Computed values

| Crystal | Space group | System | Functional | Remark | Result | lab value |
|---|---|---|---|---|---|---|
| GaPdNb₆ | Pm3̄, no. 200 | - | r2SCAN | the magnetic order is undecided | maximum local magnetic moment 0.15 μ_B; magnetisation μ0M 0.14 T; magnitude of the spin polarisation of the Fermi-level density of states 16 %; energy by which FM order is favored over the best competing order 3 meV per magnetic atom | - |
| UNaCl₆ | R3, no. 146 | - | r²SCAN+rVV10 | - | mass density 3.40 g/cm^3; energy above the convex hull of competing phases -35 meV/atom; cohesion energy 3.93 eV atom⁻¹ | - |
| Zr₃Sb₄O₁₂ | Ccc2, no. 37 | - | HSE06 | - | formation energy from the elements -2.26 eV atom⁻¹ | - |
| Mg2MoO5 | C2/m | - | r2SCAN | - | cell volume per atom 14.0 Å^3/atom | - |
| Mg2GeSiN4 | Pmn21 | Pt on Si's site | r²SCAN, against HSE06's band edges | - | donor ionization energy 2.63 eV; acceptor CTL w.r.t. VBM 2.20 eV; distance of the deepest charge transition level from the closer band edge 1.77 eV | - |
| Hf3Ga2Sb | Pbcm | - | r2SCAN | - | bulk elastic modulus 129 GPa | - |
| Cd₂Rb₂TeO₆ | C2/m, no. 12 | - | r2SCAN | - | formation energy from the elements -1.47 eV atom⁻¹ | - |
| TaIr3Al2 | P4/mmm | (001) surface | RPBE | on the second side of (001), O next to Al, H to Ir | E_ads(dissociated H₂O, adjacent fragments, RPBE) -1.83 eV | - |
| PZT 75/25 | I4mm, no. 107 | - | QSGW with the vertex | - | bandgap Eg (QSGW + vertex) 4.58 eV | - |
| SnHgS₃ | Cc, no. 9 | - | r2SCAN | - | cell volume per atom 27.8 Å^3/atom | - |
| Cu2WSe4 | I-42m | - | r²SCAN+rVV10 | - | magnetic moment 0.00 μB per atom | - |
| Gd₂Te₅ | Cmcm, no. 63 | - | r2SCAN | - | cell volume per atom 30.6 Å^3/atom | - |
| BaMg2O3 | Immm | start: r²SCAN | G₀W₀@r²SCAN | - | lowest direct QP gap from one-shot GW starting from r2SCAN 5.85 eV; r2SCAN-based G0W0 direct–fundamental gap difference 0.22 eV | - |
| BiSb₇Te₁₂ | C2/m, no. 12 | - | r²SCAN+D4 | - | cell volume per atom 33.4 Å^3/atom | - |
| CeNi | Cmcm | - | r2SCAN | - | maximum local magnetic moment 0.73 μ_B; magnetisation μ0M 0.25 T; magnitude of the spin polarisation of the Fermi-level density of states 57 %; energy by which FM order is favored over the best competing order 5 meV per magnetic atom | - |
| In₂CuSc | Cmcm, no. 63 | - | r2SCAN | - | cell volume per atom 19.7 Å^3/atom | - |
| SnTiSb | Fddd, no. 70 | - | r2SCAN | - | cell volume per atom 21.8 Å^3/atom | volume 21.56 Å³/atom (diffraction) |
| Cr₂YSi₂C | P4/mmm, no. 123 | - | r2SCAN | - | formation energy from the elements -0.45 eV atom⁻¹ | - |
| Sn₂PbIn₃RhNi₅ | Pmm2, no. 25 | - | r2SCAN | the magnetic order is undecided | magnetic moment 0.00 μB per atom | - |
| Au₄Cu | R3̄m, no. 166 | (011̄8) facet | r2SCAN | - | E_vac − EF 5.07 eV | - |
| Hg2Cd2ZnTe5 | Cm | - | r²SCAN+rVV10 | - | mass density 6.63 g/cm^3; energy above the convex hull of competing phases 8 meV/atom; cohesion energy 2.19 eV atom⁻¹ | - |
| Fe₁₁Mn₁₃O₃₂ | P1̄, no. 2 | - | r²SCAN+U | - | magnetic moment 0.09 μB per atom | - |
| HfSr₆O₈ | Fm3̄m, no. 225 | (210) facet | r2SCAN | - | surface energy per unit area 1.06 J m⁻² | - |
| strontium pyroantimonate weberite | - | start: r²SCAN | G₀W₀@r²SCAN | - | lowest direct QP gap from one-shot GW starting from r2SCAN 4.36 eV; r2SCAN-based G0W0 direct–fundamental gap difference 0.31 eV | - |